fcc Ni; DFT-LDA; longitudinal wave speed cL in a polycrystal: 6.459 km s⁻¹; transverse acoustic velocity vT in polycrystalline form: 3.413 km s⁻¹; Debye temperature (elastic): 526.6 K; vs experiment: longitudinal speed of sound 5.6 km/s (isotropic), transverse speed of sound 2929 m/s, or 2.929 km/s (293 K, unmagnetised, soft), Debye temperature 375 K (fcc)
ordered AlP0.4As0.6 (space group Cm); GGA-PBEsol; V/N: 21.9 Å³/atom
trirutile MgTa2O6, +0.8% uniaxial strain along [001]; GGA-PBEsol; computed Eg: 2.87 eV; vs experiment: unstrained MgTa2O6 (P42/mnm): band gap 4.28 eV (absorption edge in optical transmission)
CaIn2Si2 (space group P4mm), +2% biaxial strain in the (001) plane; PET-MAD-S 1.6 (machine-learned potential); V/N: 28.9 Å³/atom
NbMoS4, 2D slab; GGA-PBEsol; work function: 6.05 eV
LaPt2Si2 (space group I4/mmm); MACE-MPA-0 (machine-learned potential); V/N: 18.4 Å³/atom
CaCdO2 (space group P4/mmm), on the lattice of CaCuO2; r²SCAN+rVV10 (remark: doubtful: the k-mesh, or the interpolation on it, may be too coarse); density of states within about 0.2 eV of the Fermi energy: 0.129 states/eV per atom
VSi4C5 (space group P3m1); PET-OMat-S (machine-learned potential); V/N: 10.7 Å³/atom
HfWO5 (space group Pmn2_1); GGA-PBEsol; lattice parameter a: 3.835 Å; b: 3.903 Å; c: 13.21 Å; density ρ: 7.430 g/cm^3; mean NN distance: 1.893 Å
Pb4Sb2O (space group I4/mmm); DFT-LDA (remark: doubtful: it includes the strain energy of another functional's geometry); heat of formation: -0.28 eV/atom
ordered Ta0.5Nb0.5Sb (space group Cm); PET-OMat-S (machine-learned potential); bulk modulus K: 131 GPa
Co3O4 (space group Fd-3m), at 3 GPa; GGA-PBEsol; highest spin moment of any atom: 2.165 Bohr magnetons; vs experiment: Co3O4 (spinel, Fd-3m) at ambient pressure: ordered moment 3.4 μB (for Co, neutron diffraction)
ordered MnHg0.5Cd0.5 (space group Fm-3m), +2.4% uniaxial strain along [111]; DFT-LDA; density of states within about 0.2 eV of the Fermi energy: 0.555 states/eV per atom; average band velocity magnitude at EF: 4.537 10⁵ m/s; highest spin moment of any atom: 4.131 Bohr magnetons
MnPtP (space group P-62m); GGA-PBE; V/N: 14.3 Å³/atom
VFeP2S6 (space group C2); rVV10; lattice parameter a: 5.847 Å; b: 10.47 Å; c: 6.648 Å; density ρ: 3.075 g/cm^3; mean NN distance: 2.141 Å; conventional-cell β: 106.6 degrees
KNaHI (space group P4mm); WC; computed Eg: 3.59 eV
KCrSe2 (space group R3m); GGA-PBE; computed Eg: 0.88 eV
Sc2O2Se (space group I4/mmm); GW (G0W0 from PBE); computed direct band gap: 3.437 eV
ScGe2NbO8 (space group I-4), +1% uniaxial strain along [001]; GGA-PBEsol; lattice parameter a: 4.783 Å; c: 10.52 Å; density ρ: 5.677 g/cm^3; mean NN distance: 1.830 Å; shortest Nb–X distance (X in the first shell): 2.018 Å; maximum first-shell bond length around niobium: 2.214 Å
Ge9Si (space group I-4m2), +2.25% shear strain between [001] and [110]; HSE (remark: doubtful: the step to a band edge, which was taken from another method's bands, may not hold here); computed Eg: 0.84 eV
NiAs-type PtSn (space group P6_3/mmc), -3% uniaxial strain along [11-20], other dimensions held; MACE-MPA-0 (machine-learned potential); minimum optical phonon frequency ω_min at the Γ point (imaginary modes negative): 84.39 cm-1
HgSn2 (space group Fm-3m); MACE-MPA-0 (machine-learned potential); minimum optical phonon frequency ω_min at the Γ point (imaginary modes negative): 56.84 cm-1
Si6GeC5 (space group P31m), -1% biaxial strain in the (0001) plane; GGA-PBE; strain perpendicular to the (0001) plane: 0.215 %
BC2N (space group P222_1), -2.4% biaxial strain in the (010) plane, other dimensions held; PBE0 (remark: doubtful: it includes the strain energy of another functional's geometry); energy relative to the unstrained structure: 16.42 meV/atom